DFT results

| crystal | space group | system | method | result | expt. |
|---|---|---|---|---|---|
| Sn$_{4}$As$_{2}$Se | R$\bar{3}$m, rhombohedral | - | r2SCAN+rVV10 | mass per unit volume 6.50 g/cm3; formation energy with respect to competing phases 29 meV per atom; E$_{coh}$ per atom 3.41 eV per atom; density of states at the Fermi level 0.20 per eV per atom | - |
| Mg5VO6 | R-3m | - | r2SCAN | mass per unit volume 3.94 g/cm3; formation energy with respect to competing phases 60 meV per atom; E$_{coh}$ per atom 5.32 eV per atom | - |
| FeF$_{3}$ | P6/mmm, hexagonal | - | r2SCAN | mass per unit volume 3.03 g/cm3; formation energy with respect to competing phases 20 meV per atom; E$_{coh}$ per atom 4.43 eV per atom | FeF3 (R-3c): density 3.52 g/cm³ (293 K), cohesive energy 4.25 eV per atom (heats of formation) |
| PdS$_{2}$O$_{7}$ | Cmcm, orthorhombic | - | vdW-DF-cx | mass per unit volume 3.35 g/cm3; formation energy with respect to competing phases -5 meV per atom | - |
| CaY$_{2}$Ag$_{2}$O$_{5}$ | P2$_{1}$/m, monoclinic | - | r2SCAN | mass per unit volume 5.33 g/cm3; formation energy with respect to competing phases 10 meV per atom; E$_{coh}$ per atom 5.65 eV per atom | - |
| Li$_{3}$ScNi$_{2}$ | P3, trigonal | - | r2SCAN | mass per unit volume 3.22 g/cm3; formation energy with respect to competing phases 40 meV per atom; E$_{coh}$ per atom 3.22 eV per atom; density of states at the Fermi level 0.52 per eV per atom | - |
| HoMn2Si2 | I4/mmm | - | r2SCAN | mass per unit volume 7.05 g/cm3; formation energy with respect to competing phases -56 meV per atom; density of states at the Fermi level 0.37 per eV per atom | - |
| AuInGa$_{2}$O$_{6}$ | P2/m, monoclinic | - | r2SCAN | mass per unit volume 8.08 g/cm3; formation energy with respect to competing phases 84 meV per atom; E$_{coh}$ per atom 4.32 eV per atom | - |
| SrInO$_{2}$(NO$_{2}$) | P2$_{1}$/c, monoclinic | - | r2SCAN | mass per unit volume 4.58 g/cm3; formation energy with respect to competing phases 90 meV per atom; E$_{coh}$ per atom 4.56 eV per atom | - |
| GeTeSe$_{4}$ | P1, triclinic | - | r2SCAN+rVV10 | mass per unit volume 4.91 g/cm3; formation energy with respect to competing phases 29 meV per atom; E$_{coh}$ per atom 3.02 eV per atom | - |
| Sc$_{16}$NiGa$_{6}$Al$_{9}$ | Fm$\bar{3}$m, cubic | - | r2SCAN | mass per unit volume 3.98 g/cm3; formation energy with respect to competing phases 81 meV per atom; E$_{coh}$ per atom 4.22 eV per atom; density of states at the Fermi level 0.38 per eV per atom | - |
| CoGaTaS$_{5}$ | P3m1, trigonal | - | HSE06+D3 | mass per unit volume 5.60 g/cm3 | - |
| Cu3SiO5 | C2 | - | r2SCAN | mass per unit volume 4.72 g/cm3; formation energy with respect to competing phases 32 meV per atom; E$_{coh}$ per atom 4.88 eV per atom | - |
| WNi$_{3}$P$_{5}$ | P2$_{1}$/m, monoclinic | - | r2SCAN+rVV10 | mass per unit volume 7.23 g/cm3; formation energy with respect to competing phases 51 meV per atom; E$_{coh}$ per atom 4.98 eV per atom; density of states at the Fermi level 0.30 per eV per atom | - |
| Sc6Hf2H15 | Imm2 | - | r2SCAN | mass per unit volume 5.02 g/cm3; formation energy with respect to competing phases 11 meV per atom; E$_{coh}$ per atom 3.83 eV per atom; density of states at the Fermi level 0.23 per eV per atom | - |
| LiCl | P63/mmc | - | r2SCAN | mass per unit volume 2.11 g/cm3; formation energy with respect to competing phases 17 meV per atom; E$_{coh}$ per atom 3.49 eV per atom | LiCl (Fm-3m): cohesive energy 3.59 eV per atom (with the zero-point energy taken out); LiCl (rock-salt, Fm-3m): density 2.068 g/cm³ (298 K) |
| Mn$_{4}$NiRhAlGe | Pmm2, orthorhombic | - | r2SCAN | mass per unit volume 7.43 g/cm3; formation energy with respect to competing phases 73 meV per atom; E$_{coh}$ per atom 4.18 eV per atom; density of states at the Fermi level 0.56 per eV per atom | - |
| CuCd$_{3}$Os$_{4}$O$_{14}$ | C2, monoclinic | - | r2SCAN+U | mass per unit volume 8.87 g/cm3; formation energy with respect to competing phases 33 meV per atom; density of states at the Fermi level 0.03 per eV per atom | - |
| Ra2LaTaO6 | R-3 | - | r2SCAN | mass per unit volume 8.60 g/cm3; formation energy with respect to competing phases -46 meV per atom; E$_{coh}$ per atom 6.51 eV per atom | - |
| BeV$_{3}$N$_{4}$ | P6$_{3}$mc, hexagonal | - | r2SCAN | mass per unit volume 5.43 g/cm3; density of states at the Fermi level 0.199 per eV per atom | - |
| ScTi$_{3}$Sb$_{4}$ | R$\bar{3}$m, rhombohedral | - | r2SCAN+rVV10 | mass per unit volume 6.19 g/cm3; formation energy with respect to competing phases 3 meV per atom; E$_{coh}$ per atom 4.48 eV per atom; density of states at the Fermi level 0.59 per eV per atom | - |
| Ni$_{2}$HfZrS$_{6}$ | P3m1, trigonal | - | r2SCAN+rVV10 | mass per unit volume 5.05 g/cm3; formation energy with respect to competing phases 67 meV per atom; E$_{coh}$ per atom 5.31 eV per atom; density of states at the Fermi level 0.23 per eV per atom | - |
| VWSi2 | Pm | - | r2SCAN | mass per unit volume 8.83 g/cm3; formation energy with respect to competing phases 46 meV per atom; E$_{coh}$ per atom 5.88 eV per atom; density of states at the Fermi level 0.53 per eV per atom | - |
| CrPd$_{5}$Ag$_{4}$ | R$\bar{3}$m, rhombohedral | - | r2SCAN | mass per unit volume 10.72 g/cm3; formation energy with respect to competing phases 33 meV per atom; E$_{coh}$ per atom 3.62 eV per atom; density of states at the Fermi level 0.53 per eV per atom | - |
| Rb$_{2}$K$_{2}$ZrPo$_{4}$ | Pmmn, orthorhombic | - | r2SCAN | mass per unit volume 4.55 g/cm3; formation energy with respect to competing phases 4 meV per atom; E$_{coh}$ per atom 3.00 eV per atom | - |
| MgRh$_{2}$Sb$_{2}$ | P3m1, trigonal | spin polarisation off | r2SCAN+rVV10 | mass per unit volume 8.40 g/cm3; E$_{coh}$ per atom 4.32 eV per atom; density of states at the Fermi level 0.402 per eV per atom | - |
| ZrSi$_{2}$S$_{6}$ | P2$_{1}$/c, monoclinic | - | r2SCAN+rVV10 | mass per unit volume 2.69 g/cm3; formation energy with respect to competing phases 16 meV per atom; E$_{coh}$ per atom 4.87 eV per atom | - |
| Cu$_{2}$MgO$_{4}$ | Fd$\bar{3}$m, cubic | - | r2SCAN | mass per unit volume 5.01 g/cm3; formation energy with respect to competing phases 24 meV per atom; E$_{coh}$ per atom 4.25 eV per atom | - |
| L10 CoNi | P4/mmm, tetragonal | - | r2SCAN | mass per unit volume 9.19 g/cm3; formation energy with respect to competing phases 12 meV per atom; E$_{coh}$ per atom 4.70 eV per atom; density of states at the Fermi level 0.62 per eV per atom | - |
| BaIn$_{2}$Ge$_{2}$As$_{2}$ | R3m, rhombohedral | - | r2SCAN+rVV10 | mass per unit volume 5.64 g/cm3; formation energy with respect to competing phases 97 meV per atom; E$_{coh}$ per atom 3.59 eV per atom; density of states at the Fermi level 0.02 per eV per atom | - |
| Ag$_{5}$Au$_{3}$Si$_{2}$ | Imma, orthorhombic | - | r2SCAN | mass per unit volume 10.96 g/cm3; formation energy with respect to competing phases 26 meV per atom; E$_{coh}$ per atom 3.42 eV per atom; density of states at the Fermi level 0.23 per eV per atom | - |
| PtSc$_{2}$S$_{4}$ | P2$_{1}$/c, monoclinic | - | r2SCAN+rVV10 | mass per unit volume 5.37 g/cm3; formation energy with respect to competing phases 137 meV per atom; E$_{coh}$ per atom 5.43 eV per atom | - |